Simulation summary

CeIn$_{2}$ (Cmmm) | PBEsol | a-axis lattice constant: 4.973 Å | unit-cell parameter b: 8.622 Å | lattice constant c: 3.551 Å | mass density: 8.065 g/cc | mean distance to the closest neighbouring atom: 3.040 Å
triclinic C12H8Br2AuN4 (P-1), P = 10 GPa | r2SCAN+D3(BJ) | a-axis lattice constant: 6.031 Å | unit-cell parameter b: 6.779 Å | lattice constant c: 7.395 Å | mass density: 3.734 g/cc | mean distance to the closest neighbouring atom: 1.271 Å | minimum distance from H to its nearest neighbors: 1.074 Å
In$_{4}$Ga$_{2}$Se$_{5}$S (P3m1), at p = 2 GPa | HSE06+D3 | a-axis lattice constant: 3.854 Å | lattice constant c: 24.05 Å | mass density: 5.506 g/cc | mean distance to the closest neighbouring atom: 2.540 Å | minimum distance from In to its nearest neighbors: 2.501 Å | longest In–neighbour distance in the first coordination sphere: 2.751 Å
Mn$_{2}$N (P6$_{3}$/mmc) | r2SCAN | a-axis lattice constant: 2.606 Å | lattice constant c: 8.760 Å | mass density: 7.985 g/cc | mean distance to the closest neighbouring atom: 1.946 Å; vs expt.: a = 2.83 Å (ζ, hP3); Mn2N (phase not stated): density 6.51 g/cm³ (X-ray)
CuTa2O6 (P42/mnm), -1.5% uniaxial strain along [110] | r2SCAN | a-axis lattice constant: 4.748 Å | lattice constant c: 9.138 Å | mass density: 8.406 g/cc | mean distance to the closest neighbouring atom: 1.989 Å | minimum distance from Cu to its nearest neighbors: 2.032 Å | longest Cu–neighbour distance in the first coordination sphere: 2.167 Å
ordered W$_{0.5}$Mo$_{0.5}$O$_{3}$ (R3m), biaxial ε$_{∥}$ = -1%, (0001) plane | HSE06 | a-axis lattice constant: 5.335 Å | lattice constant c: 13.47 Å | mass density: 5.637 g/cc | mean distance to the closest neighbouring atom: 1.762 Å | minimum distance from Mo to its nearest neighbors: 1.752 Å | longest Mo–neighbour distance in the first coordination sphere: 1.752 Å
Sr$_{2}$ScAuO$_{6}$ (Fm$\bar{3}$m), at p = 9 GPa | HSE06 | a-axis lattice constant: 7.888 Å | mass density: 6.944 g/cc | mean distance to the closest neighbouring atom: 2.112 Å | minimum distance from Sr to its nearest neighbors: 2.789 Å | longest Sr–neighbour distance in the first coordination sphere: 2.789 Å | dilatation ΔV/V: -4.910 %
ordered Zr$_{0.5}$Ti$_{0.5}$Te$_{2}$ (P2/m), uniaxial strain ∥ [001]: -2% | r2SCAN+D3(BJ) | a-axis lattice constant: 6.626 Å | unit-cell parameter b: 3.904 Å | lattice constant c: 6.603 Å | mass density: 6.314 g/cc | mean distance to the closest neighbouring atom: 2.799 Å | minimum distance from Ti to its nearest neighbors: 2.787 Å; vs expt.: Zr0.5Ti0.5Te2 (P2/m): c = 6.55 Å (X-ray diffraction, on the paper's own axes)
Cu$_{2}$HgGeSe$_{3}$Te (Cm) | r2SCAN | a-axis lattice constant: 8.357 Å | unit-cell parameter b: 8.326 Å | lattice constant c: 6.983 Å | mass density: 6.465 g/cc | mean distance to the closest neighbouring atom: 2.467 Å
CuNbO3 (C2/m), +3% uniaxial strain along [100] | HSE06 | a-axis lattice constant: 9.830 Å | unit-cell parameter b: 8.452 Å | lattice constant c: 6.856 Å | mass density: 4.772 g/cc | mean distance to the closest neighbouring atom: 1.842 Å | minimum distance from O to its nearest neighbors: 1.771 Å; vs expt.: CuNbO3 (C2/m): a = 9.499, b = 8.439, c = 6.768 Å (powder X-ray diffraction, on the paper's own axes)
Pt$_{3}$Pd$_{2}$In (Fddd), at p = 2.5 GPa | r2SCAN | a-axis lattice constant: 5.663 Å | unit-cell parameter b: 7.866 Å | lattice constant c: 16.83 Å | mass density: 16.17 g/cc | mean distance to the closest neighbouring atom: 2.766 Å | minimum distance from In to its nearest neighbors: 2.780 Å
MgLaIrGe2 (F222), I-4m2 order | r2SCAN | a-axis lattice constant: 5.942 Å | unit-cell parameter b: 5.947 Å | lattice constant c: 11.13 Å | mass density: 8.451 g/cc | mean distance to the closest neighbouring atom: 2.711 Å
Al$_{4}$Zr$_{2}$C$_{5}$ (R$\bar{3}$m), uniaxial strain ∥ [1$\bar{1}$00]: +1.5% | r2SCAN | a-axis lattice constant: 3.375 Å | lattice constant c: 40.91 Å | mass density: 4.366 g/cc | mean distance to the closest neighbouring atom: 2.091 Å | minimum distance from Al to its nearest neighbors: 1.935 Å | longest Al–neighbour distance in the first coordination sphere: 2.157 Å
Co$_{2}$Pt$_{3}$Pd$_{2}$ (C2/m), ferromagnetic | PBEsol | a-axis lattice constant: 8.493 Å | unit-cell parameter b: 3.798 Å | lattice constant c: 6.057 Å | mass density: 15.74 g/cc | mean distance to the closest neighbouring atom: 2.616 Å | β (conventional cell): 98.34 degrees
W$_{3}$Mo$_{4}$ (Fmm2), at p = 6 GPa | r2SCAN | a-axis lattice constant: 3.142 Å | unit-cell parameter b: 4.447 Å | lattice constant c: 31.09 Å | mass density: 14.30 g/cc | mean distance to the closest neighbouring atom: 2.717 Å | minimum distance from Mo to its nearest neighbors: 2.709 Å
C$_{4}$H$_{7}$BrINTe$_{2}$ (Cc), at p = 3 GPa | HSE06 | a-axis lattice constant: 16.78 Å | unit-cell parameter b: 5.906 Å | lattice constant c: 12.13 Å | mass density: 3.892 g/cc | mean distance to the closest neighbouring atom: 1.456 Å | minimum distance from I to its nearest neighbors: 2.732 Å